{"compound": "BiCaS2F", "space_group": "P4/nmm", "system": "using the SrBiS2F cell parameters", "method": "PBE+D3(BJ)", "remark": "doubtful: the k-points may have missed a band edge, or a crossing of bands", "computed band gap [eV]": 0.87}
{"compound": "SnSiC2", "space_group": "P-4m2", "method": "GW (G0W0 from PBE)", "computed band gap [eV]": 1.68}
{"compound": "TiRuSrBaO6", "space_group": "I-4m2", "method": "LDA", "computed band gap [eV]": 0.00}
{"compound": "Ga2TeSe", "space_group": "P-3m1", "system": "(0001)-plane biaxial strain: +2%, cell clamped out of plane", "method": "HSE06@PBE", "computed band gap [eV]": 0.72, "experimental value": "GaTe0.5Se0.5 (alloy, monoclinic, C2/m): band gap 1.8 eV (nanostructure, photoluminescence)"}
{"compound": "FeCrB8", "space_group": "P2/m", "system": "biaxial ε∥ = -1.2%, (001) plane", "method": "LDA", "computed band gap [eV]": 0.00}
{"compound": "Ti2BaKO6", "space_group": "P4/mmm", "system": "biaxial ε∥ = +2.4%, (001) plane", "method": "LDA", "computed band gap [eV]": 0.00}
{"compound": "HfSiO4", "space_group": "Pmn2_1", "method": "PBEsol", "computed band gap [eV]": 2.91, "experimental value": "HfSiO4 (amorphous): band gap 6.0 eV"}
{"compound": "GeSiC2", "space_group": "Amm2", "method": "rev-vdW-DF2", "computed band gap [eV]": 1.43}